Q: What does PBE give for w-AlN (+1.5% biaxial strain in the (0001) plane) (remark: without LO-TO splitting)?
A: The highest zone-center phonon is 697 cm⁻¹.
Experimentally, AlN (F-43m) has a highest zone-centre phonon of 646 cm⁻¹ (film, infrared spectroscopic ellipsometry).

Task: estimate the PET-OMat-S (machine-learned potential) result for Ba₂AlTaO₆ [P4/mmm] (at 12 GPa).
Answer: volume 12.4 Å³ per atom

Q: What does SevenNet-l3i5 (machine-learned potential) give for hexagonal-diamond Ge (+1.5% biaxial strain in the (0001) plane)?
A: The lowest optical phonon at the zone centre (negative if imaginary) is 66.62 cm⁻¹.

Task: estimate the PBEsol result for InCuTa₂O₆ [R32] (on the lattice of LiCuTa2O6).
Answer: density of states at the Fermi level 0.053 states/eV per atom

Q: What does CHGNet 0.3.0+D3(BJ) (machine-learned potential) give for W4S3Se5 [Cm] (-1.5% biaxial strain in the (100) plane)?
A: The energy relative to the unstrained cell is 5.168 meV/atom and the mean in-plane stress, positive in tension is -3.031 GPa.

Q: What does WC give for Ti₃VO₈ [Cmmm] (+2.4% biaxial strain in the (001) plane)?
A: The largest spin moment on one atom is 0.728 μB.

Q: What does MACE-MPA-0 (machine-learned potential) give for ZrSn₃S₈ [R-3m]?
A: The lowest optical phonon at the zone centre (negative if imaginary) is 52.51 cm⁻¹.

Task: estimate the PBEsol result for Ti₄MoN₅ [C2/m].
Answer: volume 9.4 Å³ per atom